First-principles data

When a V$_{\mathrm{O}}^{×}$ center (site 2 of 3) in Sn$_3$GeO$_8$ in Immm, orthorhombic (24-atom cell) is calculated with DFT (LDA), the mean outward NN displacement Δr around the defect is -0.154 Å and the maximum host-atom displacement Δr$_{max}$ is 0.544 Å.

When a V$_{\mathrm{Sn}}^{×}$ center in SnO$_2$ (tin(IV) oxide) in I4/m, tetragonal (36-atom cell) is calculated with DFT (PBEsol), the total spin magnetic moment of the cell is 3.999 μB and the largest single-site spin moment (m$_{max}$) is 0.553 μB.

We ran DFT (PBEsol) on the (10-10) surface of Mn2P in P-62m (20.8 Å film) and found that its surface energy σ is 2.4 J/m².

When the (0 0 1) surface of TaGe$_2$ (tantalum digermanide) in Fddd, orthorhombic (6.7 Å film) is calculated with DFT (PBEsol), the WF is 4.4 eV.

We ran DFT (PBEsol) on cubic zirconium oxide sulfide(0 0 1) surface (11.4 Å film) and found that its electron affinity χ is 2.9 eV.

When TaPbS$_2$(11$\bar{2}$0) surface in P6$_3$/mmc, hexagonal (4.9 Å film) is calculated with MACE-MPA-0 (machine-learned potential), the surface energy σ is 1.0 J/m².

When a C$_{\mathrm{N}}$ center in WC-type niobium(III) nitride in P$\bar{6}$m2, hexagonal (under -0.5% of biaxial strain in the (0001) plane, 12.5% C) is calculated with DFT (PBEsol) (remark: doubtful), the D(E) averaged from about 0.4 eV below to about 0.4 eV above E$_F$ is 0.253 states/eV per atom.

We ran DFT (LDA) on Ti$_2$VC$_3$(0 0 1) surface in Immm, orthorhombic (13.5 Å film) and found that its D(E) averaged from about 0.2 eV below to about 0.2 eV above E$_F$ is 0.372 states/eV per atom.

When BaSnF4 in P4/nmm is calculated with PBE+D3(BJ) (remark: doubtful), the c is 10.87 Å and the average interlayer spacing is 10.87 Å. In experiments on it, a = 4.344, c = 11.232 Å (tetragonal, powder, precipitated and leached in water, crystallites about 14 by 46 nm, X-ray diffraction).

We ran MACE-MPA-0 (machine-learned potential) on vacancy-ordered double perovskite Cs2TeCl6 in Fm-3m and found that its atomic volume is 36 Å^3/atom. Experimentally, Cs2TeCl6 (Fm-3m) has a volume of 31.69 Å³/atom (diffraction).

We ran DFT (PBEsol) on zinc aluminate spinel in Fd$\bar{3}$m, cubic and found that its atomic volume is 10 Å^3/atom. In the lab, it shows a volume of 9.44 Å³/atom (diffraction).

We ran DFT (PBE) on Li$_2$BiNbO$_6$(11$\bar{2}$0) surface in R$\bar{3}$, rhombohedral (7.9 Å film) and found that its theoretical lowest direct band-gap energy E$_{dir}$ is 1.012 eV.

When TiRu2IrO8 in P2/m is calculated with TPSS, the D(E) averaged from about 0.4 eV below to about 0.4 eV above E$_F$ is 0.555 states/eV per atom.

When the (1 1 1) surface of Si (elemental silicon) (9.4 Å film, hydrogen-capped) is calculated with HSEsol, the theoretical electronic band gap is 1.7 eV. Experiment gives bulk Si (adamantine, Fd-3m) a band gap of 1.12 eV (300 K).

When Hf$_2$SnGeO$_8$ in Pm, monoclinic is calculated with r2SCANh (remark: doubtful: it includes the strain energy of another functional's geometry), the mixing energy relative to HfSnO$_4$ and HfGeO$_4$ in the P21/m structure is 48.84 meV/atom.

We ran PBE+D3(BJ) on WTaSe$_3$Te in P3m1, trigonal (remark: doubtful) and found that its D(E) averaged from about 0.4 eV below to about 0.4 eV above E$_F$ is 0.462 states/eV per atom.

We ran DFT (PBEsol) on a Cr$_{\mathrm{Mo}}$ center (site 1 of 2) in MoN (molybdenum mononitride) in P6$_3$/mmc, hexagonal (1 in 16) (remark: doubtful: it includes the strain energy of another functional's geometry) and found that its energy of substitution is 0.0 eV.

When In$_3$GaN$_4$ in P$\bar{4}$3m, cubic is calculated with GFN1-xTB (tight binding), the polycrystalline shear modulus in the Voigt-Reuss-Hill approximation is 35.77 GPa, the E$_{VRH}$ is 93.48 GPa, the mixing energy relative to InN and GaN in the F$\bar{4}$3m structure is -39.74 meV/atom, the polycrystalline Poisson's ratio ν (Hill average) is 0.307, the empirically estimated Vickers hardness is 5.401 GPa and the longitudinal sound speed in the polycrystalline material is 4.594 km s⁻¹.

When a Li$_{\mathrm{i}}^{×}$ center in Li$_2$NbSbO$_6$ in R3, rhombohedral (40-atom cell, from the pure elements) is calculated with LAK (remark: doubtful: it includes the strain energy of another functional's geometry), the ΔE$_f$ is -0.6 eV.

When a V$_{\mathrm{O}}^{×}$ center (next to 2 Hf and 1 Sn) in SnHf$_2$SiO$_8$ in Immm, orthorhombic (36-atom cell, from the pure elements) is calculated with DFT (PBEsol), the ΔE$_f$ is 4.4 eV.

When a V$_{\mathrm{Hf}}^{×}$ center (site 1 of 3) in Hf$_3$P$_2$ in Pnma, orthorhombic (40-atom cell) is calculated with DFT (PBEsol), the D(E) averaged from about 0.4 eV below to about 0.4 eV above E$_F$ is 0.472 states/eV per atom.

We ran PET-OMat-S (machine-learned potential) on an Al$_{\mathrm{Cd}}$ center (12-fold site) in KCd$_{13}$ in Fm$\bar{3}$c, cubic (1 in 26) and found that its energy of substitution is 0.2 eV.

When an isolated sheet of W$_2$SSe$_3$ in P2/m, monoclinic (2 layers) is calculated with DFT (r2SCAN), the E$_{vac}$ − E$_{VBM}$ is 4.9 eV.

We ran PET-OMat-S (machine-learned potential) on MnCo2 in P-3m1 and found that its atomic volume is 10 Å^3/atom.